Computed values

We ran PBE+D3(BJ) on Li<sub>6</sub>CSe in P-6m2 (at 3 GPa) and found that its electronic density of states near the Fermi level (within about 0.2 eV) is 0.099 states/eV per atom.
In the lab, Mo (Im-3m) shows a plasma energy of 5.78 eV (from infrared Drude fit, optical). In the lab, Mo (Im-3m) shows a product of resistivity and mean free path of 7.7 10⁻¹⁶ Ω m² (film, 295 K, by Fuchs' model, Fuchs-Sondheimer fit of resistivity against thickness). We ran PBE on Mo in Im-3m and found that its electronic density of states near the Fermi level (within about 0.2 eV) is 0.633 states/eV per atom, its Fermi velocity averaged over the Fermi surface is 7.716 10⁵ m/s, its isotropically averaged Drude plasma energy is 8.536 eV and its product of resistivity and electron mean free path, averaged over directions is 6.038 10⁻¹⁶ Ω m².
When CsCl-type HfPd is calculated with PBEsol, the electronic density of states near the Fermi level (within about 0.2 eV) is 0.883 states/eV per atom and the Fermi velocity averaged over the Fermi surface is 5.732 10⁵ m/s.
We ran r2SCAN on Ag<sub>3</sub>Ga in Pm-3m and found that its electronic density of states near the Fermi level (within about 0.2 eV) is 0.300 states/eV per atom and its Fermi velocity averaged over the Fermi surface is 12.00 10⁵ m/s.
Measurements on Fe3Ge (Pm-3m) find an ordered moment of 2.2 μB (for Fe, magnetization and Mossbauer spectroscopy). We ran BLYP on L12 Fe<sub>3</sub>Ge and found that its electronic density of states near the Fermi level (within about 0.2 eV) is 0.750 states/eV per atom, its Fermi velocity averaged over the Fermi surface is 2.690 10⁵ m/s, its spin polarization near E<sub>F</sub> is -42.54 % and its largest atomic spin magnetic moment is 2.227 Bohr magnetons.
In the lab, RhAl (Pm-3m) at ambient pressure shows a melting point of 2333 K (phase-diagram study by thermal analysis). When B2 RhAl (at 7.5 GPa) is calculated with PBEsol, the electronic density of states near the Fermi level (within about 0.2 eV) is 0.245 states/eV per atom, the Fermi velocity averaged over the Fermi surface is 6.032 10⁵ m/s and the melting temperature is 3003 K.
We ran PBEsol on MgAu<sub>3</sub> in Pm-3m and found that its electronic density of states near the Fermi level (within about 0.2 eV) is 0.318 states/eV per atom.
We ran optB88-vdW on ScB3N4 in Imm2 and found that its electronic density of states near the Fermi level (within about 0.2 eV) is 0.164 states/eV per atom.
We ran LDA on WMoP2Cl2 in P-6m2 and found that its electronic density of states near the Fermi level (within about 0.2 eV) is 0.734 states/eV per atom.
When ordered CdSe<sub>0.8</sub>Te<sub>0.2</sub> in C2/m (at 0.5 GPa) is calculated with LAK, the electronic density of states near the Fermi level (within about 0.2 eV) is 0.077 states/eV per atom.
We ran SCAN on NdIr<sub>3</sub>B<sub>2</sub> in P6/mmm and found that its electronic density of states near the Fermi level (within about 0.2 eV) is 0.135 states/eV per atom, its spin polarization near E<sub>F</sub> is 19.12 % and its largest atomic spin magnetic moment is 2.906 Bohr magnetons.
When W<sub>2</sub>RuAl<sub>5</sub> in P4/mmm is calculated with LDA, the electronic density of states near the Fermi level (within about 0.2 eV) is 0.565 states/eV per atom.